Simulation summary

Within PBEsol, Na3Ag3O2I2 [P-4m2] (+1% biaxial strain in the (001) plane) is found to have a V/N of 19.5 Å³ per atom.
Within PET-MAD-S 1.6 (machine-learned potential), AgCu₂Sb [F4̄3m] is found to have a V/N of 16.6 Å³ per atom.
AlB₃N₂Sb₂ [P3m1] (under 1 GPa pressure) was studied in PET-OMat-S (machine-learned potential), where its V/N equals 13.7 Å³ per atom.
Within MACE-MPA-0 (machine-learned potential), AgSeVO₅ [Pbcm] is found to have a V/N of 14.4 Å³ per atom.
Within PBEsol, MgZnO₂ [I4̄2d] (biaxially strained by +0.5% in the (100) plane) is found to have a V/N of 11.9 Å³ per atom.
Within PBEsol, GaAl₂N₃ [P3m1] (biaxially strained by -0.75% in the (101̄0) plane) is found to have a V/N of 10.7 Å³ per atom.
Within SevenNet-l3i5 (machine-learned potential), GaAlS₃ [R3̄] is found to have a V/N of 18.1 Å³ per atom.
BaCaTi₂O₆ [I4mm] was studied in PBE, where its V/N equals 13.3 Å³ per atom.
TaWNb₂P₄ [Amm2] was studied in AM05, where its V/N equals 15.1 Å³ per atom.
Pd₂In₃ [P3̄m1] was studied in PBEsol, where its V/N equals 19.6 Å³ per atom.
In the lab, unstrained Ca2ZnN2 (I4/mmm) shows a volume of 16.26 Å³/atom (diffraction). Within optB88-vdW, Ca₂ZnN₂ [I4/mmm] (-2.4% strain applied along the [110] axis) is found to have a V/N of 15.7 Å³ per atom.
Within PET-MAD-S 1.6+D3(BJ) (machine-learned potential), Pb₂HfTiO₆ [Fm3̄m] (biaxially strained by -1.5% in the (001) plane) is found to have a V/N of 12.7 Å³ per atom.
Within MACE-MPA-0 (machine-learned potential), Sn₂SSe [R3̄m] is found to have a V/N of 26.4 Å³ per atom.
Experimentally, unstrained Cs2SnI6 (Fm-3m) has a volume of 43.67 Å³/atom (293 K, diffraction). Within PET-MAD-S 1.6+D3(BJ) (machine-learned potential), cesium hexaiodostannate [Fm3̄m] (biaxially strained by -3% in the (001) plane) is found to have a V/N of 41.6 Å³ per atom.
AgPdSn [I4/mmm] was studied in r2SCAN, where its V/N equals 18.7 Å³ per atom.
Ba₂ZrTiO₆ [P4mm] was studied in PBE, where its V/N equals 14.1 Å³ per atom.
In experiments on unstrained BAs (F-43m), the volume is 13.63 Å³/atom (diffraction). wurtzite boron arsenide [P6₃mc] (biaxially strained by -1.2% in the (0001) plane) was studied in MACE-MPA-0 (machine-learned potential), where its V/N equals 13.8 Å³ per atom.
In experiments on unstrained CuZn (Pm-3m), the volume is 12.77 Å³/atom (diffraction). Within r2SCAN, β-brass (CuZn) [Pm-3m] (-2.4% biaxial strain in the (110) plane) is found to have a V/N of 12.1 Å³ per atom.
Within MACE-MPA-0 (machine-learned potential), RuCo₂Ni [P4/mmm] is found to have a V/N of 11.8 Å³ per atom.
Within PET-OMAD-S (machine-learned potential), Ti₅Mo₂C₃N₄ [Imm2] (biaxially strained by +3% in the (100) plane) is found to have a V/N of 10.0 Å³ per atom.
Within LDA, GaBN₂ [Pmm2] (under 1.5 GPa pressure) is found to have a V/N of 10.5 Å³ per atom.
In the lab, AlAs (F-43m) shows a volume of 22.67 Å³/atom (diffraction). Within r2SCAN, cubic aluminum arsenide is found to have a V/N of 22.9 Å³ per atom.
Experimentally, unstrained ZrGeO4 (I41/a) has a volume of 10.41 Å³/atom (diffraction). Within r2SCAN, zirconium germanate [I4̄m2] (biaxially strained by +1.5% in the (110) plane) is found to have a V/N of 12.6 Å³ per atom.
Within CHGNet 0.3.0 (machine-learned potential), Hf₂CN [R3̄m] (+3% strain applied along the [0001] axis) is found to have a V/N of 12.2 Å³ per atom.
Within LDA, Pb₇S₄Se₃ [R3̄m] (R3̄m ordered phase, 14% dissimilar pairs) is found to have a V/N of 26.6 Å³ per atom.
Within PET-OMat-S (machine-learned potential), SnGe2Si3N8 [Pm] (at 10 GPa) is found to have a V/N of 11.5 Å³ per atom.
Within r2SCAN, SiGe [Cm] is found to have a V/N of 21.4 Å³ per atom.
MgCdPb₂O₄ [P4mm] was studied in r2SCAN+rVV10, where its V/N equals 15.9 Å³ per atom.
Sn₂HfGeSi₂N₈ [Cm] (+1.6% strain applied along the [001] axis) was studied in PBEsol, where its V/N equals 11.2 Å³ per atom.
Measurements on unstrained AlPO4 (I-4) find a volume of 12.94 Å³/atom (diffraction). aluminium phosphate [I4̄] (biaxially strained by -2% in the (001) plane) was studied in r2SCAN, where its V/N equals 14.9 Å³ per atom.
When LiZnPO4 (Cc) is measured, the volume is 12.02 Å³/atom (diffraction). Within PBEsol, lithium zinc phosphate [I4̄] is found to have a V/N of 11.8 Å³ per atom.
Within PBEsol, HfMoCN [P6̄] (under 4 GPa pressure) is found to have a V/N of 11.5 Å³ per atom.